Computed values

r2SCAN+rVV10 gives orthorhombic germanium dioxide (Pnma, No. 62) a cell volume per atom of 10.0 Å³/atom. Measurements on GeO2 (P42/mnm) find a volume of 9.26 Å³/atom (diffraction). HSE06 gives hexagonal Pd2AsTe (P-6m2, No. 187) a cell volume per atom of 19.4 Å³/atom. SOGGA11 predicts that orthorhombic La2Ga3Ge (Pmm2, No. 25) has a cell volume per atom of 24.3 Å³/atom. PBEsol gives tetragonal Hf2N2S (I4/mmm, No. 139) a cell volume per atom of 19.7 Å³/atom. PBEsol+D3(BJ) gives orthorhombic H5NCl2 (Imm2, No. 44) (at a pressure of 2 GPa) a cell volume per atom of 11.9 Å³/atom. r2SCAN-L predicts that tetragonal Y3Ru2Au (P4/mmm, No. 123) (+3% uniaxial strain parallel to [100]) has a cell volume per atom of 21.1 Å³/atom. LDA predicts that Sn3Te2I2 (C2/m) has a cell volume per atom of 34.8 Å³/atom. vdW-DF-cx predicts that orthorhombic Na4AuBr3 (Cmmm, No. 65) has a cell volume per atom of 27.0 Å³/atom. r2SCAN gives orthorhombic ordered GaAs0.25Sb0.75 (Pmm2, No. 25) a cell volume per atom of 27.2 Å³/atom. PBEsol predicts that orthorhombic HgMg2ZnSeTe3 (Amm2, No. 38) has a cell volume per atom of 30.4 Å³/atom. r2SCAN gives La2GaSn2Ge (P-6m2) a cell volume per atom of 26.9 Å³/atom. r2SCAN gives CaMnSi2O6 (R-3) (-1% uniaxial strain along [11-20]) a cell volume per atom of 12.6 Å³/atom. Experiment gives unstrained CaMnSi2O6 (C2/c) a volume of 11.48 Å³/atom (diffraction).